Calculated properties

Sr3Si2As4 (space group C2/c) / HSE06 / calculated E_g 1.50 eV
GdScO2(02-21) surface (space group R-3m) / r²SCAN (remark: may be polar) / surface energy γ 1.03 J m-2
LiTa2N3 (space group C2/m) / r²SCAN / net magnetization 0.00 μB/atom
Bi2Sn3Se6 (space group R-3m) / HSE06 with spin-orbit coupling / calculated E_g 0.06 eV
Ti2Si(101) surface (space group Immm) / r²SCAN / surface energy γ 1.83 J m-2
MgAl2GeSb4 (space group I-42m) / r2SCAN+rVV10 / net magnetization 0.00 μB/atom
Cs2K2MgIn2As4 (space group Pccm) / r2SCAN+rVV10 / mass per unit volume 4.13 g/cm^3 / energy above the convex hull of competing phases 24 meV/atom / E_coh per atom 2.73 eV/atom
CsLiSn2 (space group P1) / r2SCAN+rVV10 / net magnetization 0.00 μB/atom
Th2CN (space group R-3m) / r2SCAN+rVV10 / net magnetization 0.00 μB/atom
HfTa2C2(011) surface (space group Immm) / r²SCAN / work function φ 3.91 eV
RhAuSn4(102) surface (space group P4/mmm) / r²SCAN / surface energy γ 0.61 J m-2
LiBaSrBiSe (space group P4/nmm) / r²SCAN / shear modulus of elasticity 23 GPa / modulus of elasticity 56 GPa
NaLuP2S6(0001) surface (space group R3) / r2SCAN+rVV10 / surface energy γ 0.12 J m-2
YTi5Pt5AuGe6 (space group Pmm2) / GGA-PBEsol / net magnetization 0.00 μB/atom
Nd4TeSe5 (space group I-4) / r²SCAN / formation energy from the elements -2.09 eV/atom
Hf2Te3 (space group I-4m2) / rev-vdW-DF2 / net magnetization 0.00 μB/atom
CdZn2F6(311) surface (space group Pbcn) / r²SCAN / surface energy γ 0.57 J m-2
Pd2WTe6 (space group P-31m) / rev-vdW-DF2 (remark: the magnetic order is undecided) / highest magnetic moment on any atom 0.62 μB / magnetization 0.05 T / abs(P(E_F)) 10 % / energy of the lowest non-ferromagnetic order relative to the ferromagnetic state 2 meV per magnetic atom
Ta8SbSe (space group Pmma) / r²SCAN / net magnetization 0.00 μB/atom
InGaN2 (space group P-4m2), temperature: 300, carriers: electrons, doping: 19 / r2SCAN's bands with HSE06's correction to the gap (with spin-orbit coupling) / calculated energy gap including spin-orbit interaction 1.12 eV [measured: In0.5Ga0.5N (alloy, wurtzite, P63mc): band gap 1.75 eV (film, 295 K, optical absorption)]
Tl2ScInO4 (space group P2/m) / HSE06 / formation energy from the elements -1.73 eV/atom
Mg9Zn2As4Te5 (space group R-3m), neutral Te vacancy, Te-rich / r2SCAN+rVV10 / defect formation enthalpy ΔH_f 3.24 eV
NiAlBO4 (space group Pnma), neutral O vacancy, O-rich / r2SCAN+U / defect formation enthalpy ΔH_f 6.52 eV
RhTiVO6 (space group P-421m) / r²SCAN / formation energy from the elements -2.31 eV/atom
antiperovskite Sr3BiN, neutral Va_Sr defect, strontium chemical potential at its upper limit / r²SCAN / defect formation enthalpy ΔH_f 2.65 eV
CoAl3 (space group Pnma) / r²SCAN / atomic volume 14.0 Å³/atom
magnesium pyroarsenate (Mg2As2O7) (space group Fd-3m), ion: Cu, by: interstitial, directions: 1 / HSE06 (on a learned potential's structures, which DFT didn't relax again where its forces were small, with any size correction from that potential's own relaxations, and in HSEsol's lattice) / HSE06 diffusion barrier for interstitial copper along the most favourable path 2.25 eV
Lu3Ag2Zn2 (space group I4/mmm) / r²SCAN / net magnetization 0.00 μB/atom
Sr6Ag3Te8 (space group R-3m) / r²SCAN / mass per unit volume 4.54 g/cm^3 / energy above the convex hull of competing phases 422 meV/atom / E_coh per atom 3.25 eV/atom / DOS at E_F 0.44 per eV per atom
MnP4O11 (space group Cmme) / r2SCAN+U+rVV10 / formation energy from the elements -2.20 eV/atom
BaGaSbO (space group P63mc) / the study of doping limits (r2SCAN+rVV10, against HSE06's band edges) / p-type pinning level E_pin − E_VBM -0.54 eV / depth of the n-type pinning level below the bottom of the conduction band -0.15 eV
Cr8Mn (space group I4/mmm) / GGA-PBEsol / atomic volume 11.1 Å³/atom